DFT-PBE gives the HO–Si(NH)–S–Si–Cl surface dimer under +2% strain an energy cost of strain and steric crowding of 1.23 eV per dimer.

DFT-HSE06 predicts that NdPS (No. 62) (remark: 4f levels left out) has a calculated band-gap energy of 0.8 eV.

r²SCAN+rVV10 gives cesium thallium fluoride (CsTlF2) (No. 59) a calculated band-gap energy of 4.1 eV.

r²SCAN+rVV10 predicts that PdBaTeO6 (No. 149) has a formation enthalpy of -1.6 eV/atom.

DFT-r2SCAN gives the (01-12) surface plane of Pt-Ag compound PtAg2 (No. 164) a surface energy of 1.3 J/m2.

r²SCAN+rVV10 predicts that thallium lanthanum telluride (TlLaTe2) (No. 166) has a volume per atom of 37 A^3/atom.

DFT-PBEsol gives BaCdGeS4 (Ama2) a calculated min. direct gap of 2.27 eV. Experiment gives BaCdGeS4 (orthorhombic, Fdd2) a band gap of 2.58 eV.

DFT-r2SCAN gives KSiBO4 (No. 174) a formation enthalpy of -2.7 eV/atom.

r²SCAN+rVV10 predicts that the (0001) surface of RbLaPt4 (R-3m) has a vacuum work function of 2.1 eV.

r²SCAN+rVV10 gives Ga2BaSiTe6 (No. 23) an energy above the convex hull of competing phases of 43 meV/atom.

r²SCAN+rVV10 gives Cd2Br3Cl (No. 166) a crystallographic density Dx of 4.96 g/cc, an energy above the convex hull of competing phases of 3 meV/atom and an atomization energy per atom of 2.54 eV/atom.

DFT-r2SCAN predicts that HfSnO4 (Pnc2) has an energy above the convex hull of competing phases of 36 meV/atom.

DFT-r2SCAN predicts that rubidium copper hydride (RbCuH2) (No. 166) has a calculated band-gap energy of 2.4 eV.

DFT-r2SCAN gives the Dy-Hf-Ga compound DyHfGa6 (No. 225) a crystallographic density Dx of 8.87 g/cc, an energy above the convex hull of competing phases of 37 meV/atom and a DOS at EF of 0.20 per eV per atom.

evGW0 from PBE gives half-Heusler IrZrSb a lowest direct quasiparticle bandgap at the evGW₀ level of 2.17 eV. In the lab, it shows a smallest direct gap of 1.9 eV (powder, diffuse reflectance).

DD-r²SCANH with spin-orbit coupling predicts that Cs2Mg2(SO4)3 (P3) has a calculated band-gap energy of 8.8 eV.

DFT-r2SCAN gives the Np-Au compound NpAu2 (No. 191) a formation enthalpy of -0.7 eV/atom.

The DFT code (rVV10) predicts that SiGeO4-STF at T = 325 K and P = 8 bar (5% Cl2/N2 mixture, pressure swing down to 0.02 bar) has an adsorption working capacity of 0.594 mmol/g.

the study of a defect (r²SCAN+rVV10, against HSE06's band edges) gives a hydrogen interstitial in yttrium silver telluride (YAgTe2) (No. 113) a defect formation energy E_f (EF at midgap, most favorable chemical potentials) of 1.93 eV.

HSE06+D3 gives TaSBr (No. 164) a formation enthalpy of -1.0 eV/atom.

DFT-r2SCAN gives potassium orthovanadate (K3VO4) (No. 62) a crystallographic density Dx of 2.66 g/cc, an energy above the convex hull of competing phases of -148 meV/atom and an atomization energy per atom of 4.70 eV/atom.

DFT-r2SCAN predicts that TiAs2-type hafnium diantimonide has a net magnetic moment μ of 0.0 μB per atom.

r²SCAN+rVV10 predicts that sulvanite-type copper tantalum sulfide has a crystallographic density Dx of 5.13 g/cc, an energy above the convex hull of competing phases of -39 meV/atom and an atomization energy per atom of 4.83 eV/atom.

DFT-r2SCAN gives the Pa-Al compound PaAl4 (No. 139) a crystallographic density Dx of 5.91 g/cc, an energy above the convex hull of competing phases of 98 meV/atom, an atomization energy per atom of 4.28 eV/atom and a DOS at EF of 1.11 per eV per atom.